Within DFT (r2SCAN), GeSiO4 in Cmmm (+2% biaxial strain in the (001) plane) is found to have a theoretical minimum direct band gap of 3.587 eV. Rb2Ca2AsSb in P4mm (+1.5% biaxial strain in the (001) plane, other dimensions held) was studied in HSE06@PBE, where its theoretical minimum direct band gap equals 2.054 eV. Cd2STe in P3m1 was studied in HSE06+D3(BJ), where its theoretical minimum direct band gap equals 0.905 eV. AlBiO3 in R3m (ε_biax = -2.4% in the (0001) plane) was studied in revPBE, where its theoretical minimum direct band gap equals 3.077 eV. Within GW (G0W0 from PBE), FeMg2H6 in Fm-3m is found to have a theoretical minimum direct band gap of 2.889 eV. cubic TiSrO3 in Pm-3m (ε_biax = +2.4% in the (110) plane) was studied in PBE0, where its theoretical minimum direct band gap equals 4.181 eV. Experimentally, unstrained TiSrO3 (cubic perovskite, Pm-3m) has a smallest direct gap of 3.77 eV (single crystal, 300 K, spectroscopic ellipsometry). Within hybrid DFT (HSE06), ZrSc2SrO6 in P2_1/c is found to have a theoretical minimum direct band gap of 4.499 eV. LaYAl2O6 in Imm2 (-3% uniaxial strain along [001]) was studied in DFT (PBE), where its theoretical minimum direct band gap equals 4.370 eV. Sr3SSe2 in P-6m2 was studied in HSE06@PBE, where its theoretical minimum direct band gap equals 3.523 eV. Hf2PbSrO6 in Amm2 was studied in HSE06@PBE, where its theoretical minimum direct band gap equals 4.744 eV. TiZrBa2O6 in Fm-3m (under 20 GPa pressure) was studied in GW (G0W0 from PBE), where its theoretical minimum direct band gap equals 4.036 eV. Al2MgO4 in Imma was studied in DFT (PBEsol), where its theoretical minimum direct band gap equals 4.654 eV.